hexagonal Ir-Zn compound IrZn in P6₃/mmc | r²SCAN | E_form: -0.2 eV/atom
monoclinic KVWF₆ (potassium vanadium tungsten fluoride) in Cm | r²SCAN+U | mass per unit volume: 4.58 g cm⁻³ | decomposition energy ΔEd (compound minus competing phases): 99 meV per atom
hexagonal Rb₂Nb₃Tc₃Te₆ (rubidium niobium technetium telluride) in P-6 | r²SCAN | E_form: -0.7 eV/atom
triclinic TlBiF₄ (thallium bismuth fluoride) in P-1 | r²SCAN | mass per unit volume: 8.31 g cm⁻³ | decomposition energy ΔEd (compound minus competing phases): 10 meV per atom | E_coh: 3.70 eV/atom
orthorhombic InCrF₆ (indium chromium fluoride) in Imma | r²SCAN+U | mass per unit volume: 3.09 g cm⁻³ | decomposition energy ΔEd (compound minus competing phases): 26 meV per atom
CsTlCl2 in Fm-3m | HSEsol | average volume per atom: 30 Å3/atom
monoclinic Al₂Te₅ (aluminum telluride) in C2/m | r²SCAN+rVV10 | average volume per atom: 32 Å3/atom
orthorhombic In1 Mg1 P1 Te1 in Pmn2₁ | HSE06 | computed electronic band gap: 1.9 eV
monoclinic LiBeF₃ (lithium trifluoroberyllate) in P2₁/c | r²SCAN0 | average volume per atom: 9 Å3/atom
MnCr2Se4 in C2/m | r²SCAN+rVV10 | average volume per atom: 20 Å3/atom
orthorhombic CrAlGe (chromium aluminum germanide) in Fdd2 | PBE | E_form: -0.1 eV/atom
trigonal Cl3 Mg1 Se1 Ti1 in P3m1, bands: r2scan | r²SCAN | frontier d-band width W: 1.41 eV | largest transfer integral within the frontier d-band manifold: 0.274 eV | effective lattice dimensionality set by the strong intersite hopping amplitudes: 2 | frontier d-level spread: 0.15 eV
B2 TiZn | r²SCAN | bulk modulus: 126 GPa
orthorhombic HgSe (mercury(II) selenide) in Pnma | PBE | average volume per atom: 32 Å3/atom; vs experiment: HgSe (F-43m): volume = 28.07 Å³/atom (diffraction)
trigonal Cs-Rb-Au compound Cs₂RbAu₃ in P-3m1 | r²SCAN | mass per unit volume: 6.94 g cm⁻³ | decomposition energy ΔEd (compound minus competing phases): 13 meV per atom | E_coh: 2.40 eV/atom
tetragonal KTbTe₄ (potassium terbium telluride) in P4/nbm | PBE | average volume per atom: 35 Å3/atom